First-principles data

* monoclinic In4N3Cl3 in #8, +1% biaxial strain in the (001) plane: DFT-PBE (remark: doubtful: the cell may not be fully relaxed) mean atomic volume 22 Å³/atom
* MoWS2Te2 in P-6m2, -0.75% biaxial strain in the (0001) plane: PBE+D3(BJ) mean atomic volume 20 Å³/atom
* orthorhombic CoFe7B4 in #38, at 2.5 GPa: MACE-MPA-0 (machine-learned potential) mean atomic volume 9 Å³/atom
* cubic Au in #225: DFT-PBEsol mean atomic volume 17 Å³/atom [measured: volume = 16.88 Å³/atom (293 K, diffraction)]